DFT results

Zn₂SSe (P4̄m2)
functional: PBEsol
computed smallest direct gap: 1.352 eV

CsCoTe₂O₈ (C2/m)
functional: r2SCAN
net magnetization: 0.0 μB/atom

TiSn (P6₃mc)
functional: PBEsol
net magnetization: 0.4 μB/atom

Mg6S4TeSe (R3)
functional: MACE-MPA-0 (machine-learned potential)
enthalpy of formation: -1.3 eV atom⁻¹

Ti (Fm3̄m), -3% biaxial strain in the (110) plane
functional: PET-OMat-S (machine-learned potential)
V/N: 17 Å3/atom
lab value: unstrained Ti (P63/mmc): volume 17.64 Å³/atom (diffraction)

Cd2V4O9F2 (Cm)
functional: PBE+U
V/N: 12 Å3/atom

Sn2HfGeSi2N8 (Pm), +1.6% biaxial strain in the (001) plane, other dimensions held
functional: LDA
electron effective mass: 0.31 m₀

TaZr₂Si₃C₆ (P3m1)
functional: PBE
remark: doubtful: it includes the strain energy of another functional's geometry
enthalpy of formation: -0.1 eV atom⁻¹